When MgPb4SnS6 (P2/m, #10) is calculated with SevenNet-l3i5 (machine-learned potential), the V/N is 25 Å³ per atom.

We ran HSE06@PBE on a neutral O interstitial in In3Al2P5 (Cm) (30-atom cell) and found that its computed max. energy gap near EF is 1.938 eV and its computed E_LUMO − E_HOMO is 1.938 eV. Measurements on In3Al2P5 (alloy, P63mc) find a band gap of 2.23 eV (nanostructure, 300 K, photoluminescence).